{"formula": "VCo2", "sg": "P-3m1", "case": "on the lattice of VCr2", "xc": "RPBE", "net magnetization [μ_B/atom]": 0.74}
{"formula": "alpha-tungstic oxide", "sg": "P4/nmm", "xc": "GW (G0W0 from PBE)", "calculated VBM–CBM gap [eV]": 1.18, "lab value": "WO3 (P21/c): band gap = 2.7 eV (indirect)"}
{"formula": "L10 NiFe", "case": "(001) in-plane biaxial strain of -2%", "xc": "PBEsol", "net magnetization [μ_B/atom]": 1.53, "lab value": "unstrained Fe0.5Ni0.5 (alloy, Fm-3m): saturation moment per atom = 1.69 μB (experimental value quoted from Swartzendruber et al.)"}
{"formula": "H₂CdGeO₄", "sg": "Pm", "xc": "r2SCAN", "calculated VBM–CBM gap [eV]": 1.97}
{"formula": "ordered Si₂.₅Ge₀.₅N₄", "sg": "Pm", "case": "[100] axis strained by +3%, remaining dimensions unchanged", "xc": "GFN1-xTB (tight binding)", "calculated minimum direct band gap [eV]": 3.575}
{"formula": "TaVO5", "sg": "P21/m", "case": "+3.6% biaxial strain in the (001) plane", "xc": "PBE+D3(BJ)", "calculated minimum direct band gap [eV]": 1.970}
{"formula": "AlScLa₂O₆", "sg": "P4/mmm", "xc": "r2SCAN", "unit-cell edge length a [Å]": 3.950, "cell length c [Å]": 7.762, "mass density [g cm⁻³]": 6.113, "avg. NN distance r_NN [Å]": 2.075, "shortest Sc–X distance (X in the first shell) [Å]": 1.975, "maximum first-shell bond length around scandium [Å]": 2.068}
{"formula": "NiO", "sg": "R-3m", "xc": "LDA", "calculated VBM–CBM gap [eV]": 0.56, "lab value": "band gap = 4.0 eV (powder, O K-edge x-ray emission and absorption)"}